First-principles data

At the VASP (PBEsol with hybrid band edges) level, Cu₂O (dopant: Mg, doping density: 10^17.5/cm³, growth: 1100 °C at anion share 0.8) shows an acceptor ionisation energy of 0.145 eV.

At the DFT-PBE level, the (101̄2) facet of LaAl₂Ge₂ (#164) shows a surface energy σ of 0.72 J/m^2.

At the DFT (r2SCAN) level, TlRhS₂ (#166) shows a density of 7.59 g cm⁻³, an E_compound − E_competing phases of 37 meV per atom, a cohesive energy Ec of 3.88 eV atom⁻¹ and a DOS at the Fermi level of 0.16 per eV per atom.

According to RPBE, the (130) facet of ScThAsTe₂ (#63) (remark: on (130), nearest to As and Th) has a RPBE activation energy for H₂ dissociation from the gas phase of 0.76 eV, an ETS for H₂ dissociation in RPBE of 0.76 eV and an E_ads(dissociated H₂, adjacent fragments, RPBE) of 0.76 eV.

At the DFT (r2SCAN) level, ordered Rb₀.₂₅Li₀.₇₅NbO₂ (#164) shows a net magnetization of 0.00 μB/atom.

According to r2SCAN+rVV10, the (001) facet of BeAl₂Te₄ (#121) has an ionization potential (semilocal DFT) of 5.36 eV and an EA (semi-local DFT) of 3.46 eV.

According to r2SCAN-D4, Ni(cyanogen)[Pt(CN)4] has a SO₂ binding strength of 55.6 kJ mol⁻¹, a N₂O binding strength of 30.5 kJ mol⁻¹, a density of 1.66 g cm⁻³ and a pore limiting diameter of 3.8 Å.

At the RPBE level, the (111) surface of ThIr2B2 (Fddd) shows a C adsorption energy (RPBE) of 2.10 eV.

At the DFT (r2SCAN) level, Pd(IO3)2 (P-1) shows an average volume per atom of 16.3 Å³/atom. Experimentally, Pd(IO3)2 (Pbca) has a volume of 14.76 Å³/atom (293 K, diffraction).

According to our DFT code (PBEsol), HfO2: monoclinic HfO2 with 1 N, 1 Si and 1 H added, and 1 O removed, in charge state +2, structure dbcb93 has an E − E_start of -1.32 eV.

According to r2SCAN+rVV10, the (0001) facet of TlSn₂As₂ (#166) (another cut) has a surface energy σ of 0.52 J/m^2.

At the hybrid DFT (HSE06) level, TlLaS₂ (#166) shows a calculated minimum direct band gap of 3.20 eV.

At the DFT (r2SCAN) level, Mg₅Cu₃Sb₅ (#44) shows a ΔHf of -0.33 eV atom⁻¹.

At the r2SCAN+rVV10 level, the (311) surface of rock-salt ScC (Fm-3m) (another cut) shows a surface energy σ of 1.07 J/m^2.

At the PBEsol rigid separation level, the SiO₂(0.5 nm)/HfO₂(3 nm)/WC structure whose capping and contact planes respectively contain 2 Y and 2 Ta shows a separation work of 5.48 J/m^2.

At the r2SCAN+rVV10 level, AuInCl6 (C2) (no spin) shows an average volume per atom of 26.8 Å³/atom.

According to DFT-PBE, LiOs (P-6m2) has an average volume per atom of 13.8 Å³/atom.

At the DFT code (r2SCAN) level, SnS (dopant: K, doping density: 10^18.8/cm³, growth: 600 °C at anion share 0.7) shows a log₁₀ of the hole density in cm⁻³ of 20.09, an acceptor ionisation energy of 0.00141 eV, a log₁₀ solid solubility (cm⁻³) of 19.90 and a μ − μ_sat of -0.212 eV.

According to VASP (PBEsol with hybrid band edges), GaAs (dopant: Be, doping density: 10^17.5/cm³, growth: 750 °C at anion share 0.8) (remark: in holes, at the solubility limit) has a log₁₀(doping limit/cm⁻³) of 19.94.

According to r2SCAN+rVV10, CsC₆ (#194) has a ΔHf of -0.09 eV atom⁻¹.

According to r2SCAN+rVV10, CoFe₂AsTe₅ (#2) has a ΔHf of -0.11 eV atom⁻¹.

According to DFT (r2SCAN), Ru2FeSi (Fm-3m) has a ΔHf of -0.46 eV atom⁻¹.

According to hybrid DFT (HSE06), NaScSe₂ (#166) has a calculated band gap of 2.21 eV.

At the DFT (r2SCAN) level, RbLuS₂ (#166) shows a net magnetization of 0.00 μB/atom.

According to r2SCAN+D4, PbFCl-type LaSF has a density of 5.55 g cm⁻³ and an E_compound − E_competing phases of -46 meV per atom. Measurements on it find a density of 5.581 g/cm³ (tetragonal PbFCl type, X-ray density).

According to hybrid DFT (HSE06), defect chalcopyrite ZnGa₂Te₄ has a calculated band gap of 1.80 eV. When ZnGa2Te4 (I-4) is measured, the band gap is 1.35 eV (defect chalcopyrite, 298 K, structure assignment uncertain).

At the VASP (PBEsol) level, ZnTe (dopant: Li, doping density: 10^17.95/cm³, growth: 1000 °C at anion share 1) shows a log₁₀ of the hole density in cm⁻³ of 19.50, a log₁₀ solid solubility (cm⁻³) of 21.12 and a μ − μ_sat of -0.929 eV.

At the DFT-PBE level, the (10-10) surface of BaPd5 (P6/mmm) shows a surface energy σ of 1.10 J/m^2.

According to DFT (r2SCAN), RuPtP (#62) has a density of 12.45 g cm⁻³, an E_compound − E_competing phases of -86 meV per atom, a cohesive energy Ec of 5.69 eV atom⁻¹ and a DOS at the Fermi level of 0.30 per eV per atom.

At the r2SCAN+rVV10 level, Ca3Al2Si3O12 (Ia-3d) (gap: HSE06, wavelength: 589, thickness: 500) shows a calculated Kane energy at the minimum direct band gap of 0.00 eV.

At the DFT (r2SCAN) level, ScIrSb (#216) shows a ΔHf of -0.97 eV atom⁻¹.

According to DFT (r2SCAN), LaAlH₆ (#166) has an average volume per atom of 9.7 Å³/atom.